Simulation summary

When CoPt (P4/mmm) is measured, the formation enthalpy is -25 kJ/mol, or -0.13 eV/atom (thermochemical compilation). When cubic CoPt (Pm-3m) is calculated with DFT-PBEsol, the formation energy per atom is 0.12 eV per atom.
We ran DFT-PBE on rhombohedral Sr4PdO6 (R-3c) (constrained to the Ca4PdO6 lattice) and found that its static k value is 11.5.
We ran DFT-PBE on Ba2SrTi3O9 (P4mm) (-1.6% biaxial strain in the (001) plane) and found that its calculated min. direct gap is 2.532 eV.
We ran DFT-PBE on K2CoNiF6 (P4/mmm) (remark: doubtful: a missing or small moment may come from starting with too little spin, or none) and found that its average volume per atom is 13.1 Å^3/atom.
When cubic LiMg2Ag (Fm-3m) is calculated with MACE-MPA-0 (machine-learned potential), the formation energy per atom is -0.21 eV per atom.
We ran DFT-PBE on α-Zn3P2 (P42/nmc) (+1.6% uniaxial strain along [100], other dimensions held) (remark: doubtful: the gap is so narrow that the bands may be inverted) and found that its electron effective mass m* is 0.14 m₀.
We ran SevenNet-l3i5+D3(BJ) (machine-learned potential) on rhombohedral BaMgSeTe (R3m) and found that its C44 is 21.73 GPa.
We ran DFT (LDA) on a two-dimensional structure of BiSbTe3 and found that its ionization potential (IP) is 5.13 eV.
We ran DFT-PBEsol on monoclinic Cd2As3I (C2/c) (under biaxial strain of +4.5% in the (001) plane, other dimensions fixed) (remark: doubtful) and found that its electron effective mass m* is 0.28 m₀.
We ran DFT-PBE on rhombohedral BFO (R3c) (uniaxial strain ∥ [0001]: +1.6%, transverse dimensions constant) (remark: not the ground state) and found that its average nearest-neighbor distance ⟨dNN⟩ is 2.055 Å, its d_min(O–first shell) is 1.983 Å and its maximum distance from O to its first-shell neighbors is 2.075 Å.
When stannite copper manganese tin selenide (I-42m) (+1.8% shear, axes [001] and [100]) is calculated with DFT-PBEsol, the average nearest-neighbor distance ⟨dNN⟩ is 2.424 Å, the d_min(Sn–first shell) is 2.603 Å and the maximum distance from Sn to its first-shell neighbors is 2.611 Å.
When tetragonal ordered CdHf0.5Zr0.5O3 (P4/mmm) (under 10 GPa pressure) is calculated with DFT-PBE, the average volume per atom is 13.2 Å^3/atom.
When V6SiAs (Pm-3) (-1% uniaxial strain along [001]) is calculated with DFT (r2SCAN), the average volume per atom is 12.9 Å^3/atom.
We ran PET-OMat-S+D3(BJ) (machine-learned potential) on cubic ordered Ba0.5Sr0.5TiO3 (Fm-3m) (+0.5% equibiaxial strain in (110)) and found that its average volume per atom is 12.5 Å^3/atom.
When trigonal Sr3ZrTi2O9 (P-3m1) (-0.75% equibiaxial strain in (11-20)) is calculated with DFT-PBEsol, the relative change in the (11-20) interplanar spacing is 0.528 %.
When orthorhombic Sr4Ni6MoO16 (Fmm2) is calculated with DFT (r2SCAN), the magnetization M is 0.00 μB per atom.